Calculations on orthorhombic iridium monosilicide with r²SCAN-L yield a heat of formation of -0.61 eV/atom. In experiments on it, the formation enthalpy is -129 kJ/mol.